First-principles data

Q: What does PET-OMat-S (machine-learned potential) give for NbTiAl10 in P312?
A: The elastic constant C44 is 79.25 GPa.

Q: What does PBEsol give for ordered HgSe0.5Te0.5 in R3m?
A: The elastic constant C44 is 12.06 GPa, the Hill-averaged Poisson ratio is 0.363, the aggregate compressional wave velocity V_P is 2.843 km s⁻¹, the v_t (polycrystal) is 1.318 km s⁻¹ and the Debye temperature from elastic constants is 139.5 K.

Q: What does MACE-MPA-0 (machine-learned potential) give for IrPtCu6 in P-6m2?
A: The elastic constant C44 is 39.99 GPa.

Q: What does SevenNet-l3i5 (machine-learned potential) give for TiTa2NbCo8 in P3m1?
A: The elastic constant C44 is 39.95 GPa.

Q: What does r2SCAN give for L12 NbIr3?
A: The elastic constant C44 is 264.2 GPa.

Q: What does PBEsol+D3(BJ) give for LiCuS in F-43m?
A: The elastic constant C44 is 52.79 GPa.

Q: What does SevenNet-l3i5 (machine-learned potential) give for PdNiAg2Sn4 in P-3m1?
A: The elastic constant C44 is 25.45 GPa, the Hill-averaged Poisson ratio is 0.393, the aggregate compressional wave velocity V_P is 3.347 km s⁻¹, the v_t (polycrystal) is 1.405 km s⁻¹ and the Debye temperature from elastic constants is 170.1 K.

Task: estimate the SevenNet-0 (machine-learned potential) result for HgZnSeTe in R3m.
Answer: elastic constant C44 11.30 GPa, Hill-averaged Poisson ratio 0.364, aggregate compressional wave velocity V_P 3.030 km s⁻¹, v_t (polycrystal) 1.401 km s⁻¹ and Debye temperature from elastic constants 151.0 K

In the lab, WP (Pnma) shows a Debye temperature of 472 K (single crystal, calorimetric, low-temperature specific heat).
Q: What does LDA give for WP in I4_1md (remark: doubtful: differences from other cells or methods may come from unequal k-meshes, smearings or other settings)?
A: The elastic constant C44 is 117.3 GPa, the Hill-averaged Poisson ratio is 0.297, the aggregate compressional wave velocity V_P is 5.887 km s⁻¹, the v_t (polycrystal) is 3.164 km s⁻¹ and the Debye temperature from elastic constants is 434.7 K.

Task: estimate the MACE-MPA-0 (machine-learned potential) result for Sn3N4 in P31c.
Answer: elastic constant C44 38.03 GPa

Experiment gives Mo (Im-3m) a C44 of 110 GPa (bcc, single crystal, 298 K).
Q: What does r2SCAN+D3(BJ) give for Mo?
A: The elastic constant C44 is 111.9 GPa.

Q: What does LDA give for Cd3S2Te in P3m1?
A: The elastic constant C44 is 11.97 GPa, the Hill-averaged Poisson ratio is 0.395, the aggregate compressional wave velocity V_P is 3.901 km s⁻¹, the v_t (polycrystal) is 1.625 km s⁻¹ and the Debye temperature from elastic constants is 183.8 K.

Task: estimate the rev-vdW-DF2 result for RbSn2AsBr2 in P-6m2.
Answer: elastic constant C44 18.45 GPa, Hill-averaged Poisson ratio 0.314, aggregate compressional wave velocity V_P 3.103 km s⁻¹, v_t (polycrystal) 1.614 km s⁻¹ and Debye temperature from elastic constants 167.2 K

Task: estimate the PET-MAD-S 1.6 (machine-learned potential) result for ordered Cd0.5Hg0.5S in P-4m2.
Answer: elastic constant C44 19.72 GPa, Hill-averaged Poisson ratio 0.397, aggregate compressional wave velocity V_P 3.484 km s⁻¹, v_t (polycrystal) 1.441 km s⁻¹ and Debye temperature from elastic constants 164.3 K

Q: What does PET-MAD-S 1.6 (machine-learned potential) give for Pt5TlPb in P4/mmm?
A: The elastic constant C44 is 37.42 GPa, the Hill-averaged Poisson ratio is 0.384, the aggregate compressional wave velocity V_P is 3.303 km s⁻¹, the v_t (polycrystal) is 1.432 km s⁻¹ and the Debye temperature from elastic constants is 182.0 K.

Q: What does PET-OMat-S (machine-learned potential) give for HfZrGe2O8 in P422?
A: The elastic constant C44 is 53.18 GPa, the Hill-averaged Poisson ratio is 0.344, the aggregate compressional wave velocity V_P is 6.707 km s⁻¹, the v_t (polycrystal) is 3.268 km s⁻¹ and the Debye temperature from elastic constants is 499.2 K.

Q: What does PET-OMat-S (machine-learned potential) give for GaAl4BN6 in P3m1?
A: The elastic constant C44 is 104.0 GPa, the Hill-averaged Poisson ratio is 0.338, the Vickers hardness predicted by an empirical model is 10.94 GPa, the aggregate compressional wave velocity V_P is 8.907 km s⁻¹, the v_t (polycrystal) is 4.402 km s⁻¹ and the Debye temperature from elastic constants is 680.8 K.

Task: estimate the PET-OMAD-S (machine-learned potential) result for Na2LiInP2 in P-4m2.
Answer: elastic constant C44 21.34 GPa, Hill-averaged Poisson ratio 0.239, aggregate compressional wave velocity V_P 4.789 km s⁻¹, v_t (polycrystal) 2.803 km s⁻¹ and Debye temperature from elastic constants 339.1 K

Q: What does PET-MAD-S 1.6 (machine-learned potential) give for K2AgBr3 in P-3m1?
A: The elastic constant C44 is 12.20 GPa, the Hill-averaged Poisson ratio is 0.349, the aggregate compressional wave velocity V_P is 2.921 km s⁻¹, the v_t (polycrystal) is 1.408 km s⁻¹ and the Debye temperature from elastic constants is 149.6 K.

Measurements on Ga0.5Al0.5Sb (alloy, F-43m) find a Knoop hardness of 335 kgf/mm² (polycrystal).
Task: estimate the PBE result for ordered Ga0.5Al0.5Sb in R3m.
Answer: elastic constant C44 26.29 GPa, Hill-averaged Poisson ratio 0.237, Vickers hardness predicted by an empirical model 4.448 GPa, aggregate compressional wave velocity V_P 4.291 km s⁻¹, v_t (polycrystal) 2.518 km s⁻¹ and Debye temperature from elastic constants 266.3 K

Q: What does Stillinger-Weber (force field) give for ordered Hg0.5Cd0.5Se in P6_3mc?
A: The elastic constant C44 is 22.25 GPa, the Hill-averaged Poisson ratio is 0.297, the aggregate compressional wave velocity V_P is 3.492 km s⁻¹, the v_t (polycrystal) is 1.875 km s⁻¹ and the Debye temperature from elastic constants is 205.5 K.

Task: estimate the rigid-ion Morse (force field) result for Zn4SnSiO8 in I-4.
Answer: elastic constant C44 48.90 GPa, Hill-averaged Poisson ratio 0.375, aggregate compressional wave velocity V_P 5.668 km s⁻¹, v_t (polycrystal) 2.537 km s⁻¹ and Debye temperature from elastic constants 368.3 K

Q: What does LDA give for rock-salt SnAs?
A: The elastic constant C44 is 30.07 GPa.

Task: estimate the PET-OMat-S+D3(BJ) (machine-learned potential) result for ordered ZnSe0.5Te0.5 in R3m.
Answer: elastic constant C44 18.93 GPa, Hill-averaged Poisson ratio 0.315, aggregate compressional wave velocity V_P 3.895 km s⁻¹, v_t (polycrystal) 2.025 km s⁻¹ and Debye temperature from elastic constants 229.5 K